rutile niobium(IV) oxide, under an applied pressure of 2.5 GPa | rev-vdW-DF2 | atomic volume 11.9 Å³/atom; vs expt.: NbO2 (I41/a) at ambient pressure: volume 11.69 Å³/atom (diffraction)
Ge₆Se₅Te [No. 12] | DFT (r2SCAN) | crystallographic density Dx 5.767 g cm⁻³ | avg. NN distance rNN 2.776 Å | cell length a 6.949 Å | cell length b 12.10 Å | unit-cell edge length c 6.964 Å | conventional-cell β 109.6 degrees
Hf₅Sc [No. 189] | M06-SX | near-Fermi-level density of states (DOS, window half-width ≈ 0.2 eV) 0.366 states/eV per atom
NiCa₂P [No. 38] | mBEEF | heat of formation -0.69 eV per atom
Pb2AlTaO6 [R-3] | hybrid DFT (HSE06) | K0 191 GPa
BiAgLi₂Br₆ [No. 146], +3% biaxial strain parallel to (0001) | DFT-LDA | atomic volume 25.9 Å³/atom
ZnPtNiMg [No. 216] | DFT (r2SCAN) (remark: doubtful: a missing or small moment may come from starting with too little spin, or none) | heat of formation -0.47 eV per atom
RuO₄ (ruthenium tetraoxide) [No. 15], under an applied pressure of 3 GPa | r2SCAN+D3(BJ)-ATM+SOC | calculated bandgap energy 2.49 eV
Zn₄CdTe₅ [No. 160] | Stillinger-Weber (force field) (remark: without LO-TO splitting) | highest Γ-point phonon frequency 275 cm-1
MgAl4As4Se [R3m] | B3PW91 | calculated bandgap energy 2.54 eV
PdNiCo [No. 44] | DFT (PBEsol) (remark: without LO-TO splitting) | highest Γ-point phonon frequency 253 cm-1
ω-titanium | PET-MAD-S 1.6 (machine-learned potential) | atomic volume 17.1 Å³/atom; vs expt.: Ti (P63/mmc): volume 17.64 Å³/atom (diffraction)